Computed values

compound	symmetry	case	method	remark	computed minimum vertical band gap [eV]	expt.
α-Ge3N4	-	-	DFT-PBE	-	2.344	-
cubic perovskite PbZrO3	-	-	DFT-r2SCAN	-	2.891	-
Zr3GeO8	Pmmm	-	HSE06@PBE	-	3.118	-
epsilon-FeSi	P2_13	-1% (111) biaxial strain	LDA (VWN)	doubtful: the gap is so narrow that the bands may be crossed or inverted	0.117	unstrained FeSi (cubic FeSi (B20), P213): smallest direct gap = 0.07 eV (single crystal, 7 K, spectroscopic ellipsometry)
Zn3Te2S	Cmc21	-	PBEsol+D3(BJ)	-	1.383	-
wurtzite BAs	P63mc	-	DFT-PBE	-	2.051	BAs (F-43m): smallest direct gap = 4.12 eV (298 K, ellipsometry)
Al2O3	R-3	-	DFT-HSE06	-	7.786	Al2O3 (sapphire, R-3c): band gap = 9.25 eV
CaSc2Ge2	P4mm	in the unit cell of CaSc2Si2	DFT-HSE06	-	1.059	-
As2SeTe2	R3m	-	PBE+D3(BJ)	-	0.182	-
WMoSe4	P-6m2	+3.6% biaxial strain in the (0001) plane	LDA (VWN)	-	1.016	unstrained WMoSe4 (alloy, P63/mmc): smallest direct gap = 1.56 eV (optical absorption at room temperature)
Nb2OC	Imm2	-	DFT-r2SCAN	-	0.458	-
Mo2SeTe3	P3m1	+0.75% (0001) biaxial strain	rev-vdW-DF2	-	0.782	-
GaN	-	-	GW (G0W0 from LDA)	-	3.454	band gap = 3.4 eV (bulk)
SnSSe	-	sheet, +2.4% uniaxial strain along a shortest lattice vector, other dimensions held	DFT-r2SCAN	-	1.735	-
beta-Si3N4	-	-1.5% (0001) biaxial strain	GFN1-xTB (tight binding)	-	5.593	unstrained Si3N4 (γ, spinel, Fd-3m): band gap = 5.05 eV (direct)
HfZrO4	P-4m2	+2% (001) biaxial strain	GW (G0W0 from PBE)	-	5.547	-
zinc-blende AlP	F-43m	+1.5% [001] uniaxial strain	DFT-r2SCAN	-	3.843	unstrained AlP (cubic, F-43m): smallest direct gap = 3.6 eV (4.2 K, at Γ point)
MoWO6	P4mm	-1.2% (110) biaxial strain	HSE06@PBE	doubtful: the cells may differ in a second way, such as a distortion that only some of them made, so their differences needn't come from the stated change	1.511	-
SnGeO4	Cmmm	-	GW (G0W0 from PBE)	-	2.093	-
γ-CuI	F-43m	-2.25% biaxial strain in the (111) plane, other dimensions held	PBE0	-	3.007	unstrained CuI (F-43m): band gap = 2.95 eV (298 K)
CaCd2As2	P-3m1	-0.5% (0001) biaxial strain	HSE06@PBE	-	0.828	-
Sn3S5Se	P3m1	+1.5% [0001] uniaxial strain	PBE+D3(BJ)	-	1.223	-
rutile TiO2	P42/mnm	-2.4% uniaxial strain along [001], other dimensions held	r2SCANh	-	3.079	unstrained TiO2 (rutile, P42/mnm): smallest direct gap = 3.2 eV
WMoS3Te	P3m1	-	LDA (VWN)	-	0.846	-